| Crystal | Symmetry | System | experiment | Method | Result |
|---|---|---|---|---|---|
| SrB₂SiO₆ | R3̄, No. 148 | - | - | DFT-PBEsol | calculated lowest direct bandgap 5.772 eV |
| HPbSeCl | C2/m, No. 12 | +3% biaxial strain in (001), no Poisson relaxation | - | DD-r2SCANH+SOC | calculated lowest direct bandgap 2.900 eV |
| RuAsTe | P21/c | +5.4% shear strain between [100] and [010] | - | RS-DDH | calculated lowest direct bandgap 1.389 eV |
| K₂H₂S | C2/c, No. 15 | - | - | DFT-r2SCAN | calculated lowest direct bandgap 4.316 eV |
| TlLa₂NaTe₄ | P2/m, No. 10 | - | - | vdW-DF3-opt2 | calculated lowest direct bandgap 1.400 eV |
| tetragonal silicon disulfide | I4̄2d, No. 122 | - | - | TASK | calculated lowest direct bandgap 4.471 eV |
| BeRbSb | P6̄m2, No. 187 | - | - | DFT-PBEsol | calculated lowest direct bandgap 0.919 eV |
| Cd₄Mg₂S₃Se₃ | P3m1, No. 156 | biaxially strained by +1% in the (0001) plane | - | r2SCAN0 | calculated lowest direct bandgap 3.006 eV |
| Ag₂WS₄ (silver tungsten sulfide) | I4̄2m, No. 121 | - | - | DFT-PBEsol | calculated lowest direct bandgap 1.653 eV |
| ZnCd₂Mg₃Te₆ | P4̄m2, No. 115 | - | - | DFT-PBEsol | calculated lowest direct bandgap 1.436 eV |
| ZnMgS₂ | I4̄2d, No. 122 | - | - | HSE12s | calculated lowest direct bandgap 4.060 eV |
| Li7TaO6 | R3 | +1.2% uniaxial strain along [0001] | - | GW (G₀W₀@PBE) | calculated lowest direct bandgap 6.956 eV |
| SnHgLi₂Te₄ | I4̄2m, No. 121 | - | - | DFT (LDA) | calculated lowest direct bandgap 0.431 eV |
| Al2PSb | Pmc21 | - | - | r2SCAN+SOC | calculated lowest direct bandgap 1.137 eV |
| Ag2B2TeS2Se | C2 | +3.6% biaxial strain in the (001) plane | - | DFT-HSE06 | calculated lowest direct bandgap 2.282 eV |
| Zn₃HgSe₄ | R3m, No. 160 | - | - | CAM-B3LYP | calculated lowest direct bandgap 3.549 eV |
| Ga₃InN₄ | Pmm2, No. 25 | under 8 GPa | In0.25Ga0.75N (alloy, wurtzite, P63mc): band gap = 2.71 eV (film, spectroscopic ellipsometry) | SOGGA | calculated lowest direct bandgap 0.998 eV |
| CsIO₃ (cesium iodate) | R3m, No. 160 | - | band gap = 4.2 eV (powder) | DFT-PBEsol | calculated lowest direct bandgap 2.766 eV |
| Al₂GaN₃ | Imm2, No. 44 | under 10 GPa | Al2GaN3 (alloy, P63mc): band gap = 4.87 eV (film, optical transmittance and reflectance) | DFT-PBEsol | calculated lowest direct bandgap 3.338 eV |
| GaAl₃P₂As₂ | Pmm2, No. 25 | - | - | DFT (LDA) | calculated lowest direct bandgap 1.321 eV |
| ZnLi₂SiS₂Se₂ | C2, No. 5 | - | - | DD-RSH-CAM | calculated lowest direct bandgap 4.155 eV |
| B₂Ga₂Al₃P₇ | R3m, No. 160 | - | - | DFT-r2SCAN | calculated lowest direct bandgap 1.271 eV |
| TiAg₃F₇ | R3m, No. 160 | +1% strain applied along the [112̄0] axis | - | DFT-PBEsol | calculated lowest direct bandgap 1.435 eV |
| Ta2O5 | Cmmm | at 6 GPa | Ta2O5 (Amm2) at ambient pressure: band gap = 4.0 eV (powder, diffuse reflectance) | DFT-HSE06 | calculated lowest direct bandgap 4.213 eV |
| CaSrTe₂ | R3m, No. 160 | - | - | MS0 | calculated lowest direct bandgap 2.935 eV |
| Al₆PAs₂Sb₃ | P3m1, No. 156 | biaxially strained by +0.75% in the (0001) plane | - | DFT (LDA) | calculated lowest direct bandgap 0.233 eV |
| SiPtO4 | Cmmm | - | - | DFT-HSE06 | calculated lowest direct bandgap 1.768 eV |
| SnCaSe₂ | R3̄m, No. 166 | at the lattice parameters of SrSnSe₂ | - | DFT (LDA) | calculated lowest direct bandgap 0.885 eV |
| Sn₂ZnMgAs₄ | I4̄, No. 82 | biaxially strained by +1% in the (100) plane | - | DFT-HSE06 | calculated lowest direct bandgap 0.867 eV; energy relative to the unstrained structure 1.289 meV atom⁻¹; average in-plane stress (tensile positive) 0.796 GPa |
| Ge₂Si | Imma, No. 74 | - | - | LAK | calculated lowest direct bandgap 1.496 eV |
| SnAg₃NaSe₄ | P4̄3m, No. 215 | - | - | evGW0@r2SCAN | calculated lowest direct bandgap 1.463 eV |
| Au₂Na₄PSb | Amm2, No. 38 | - | - | DFT-PBEsol | calculated lowest direct bandgap 0.241 eV |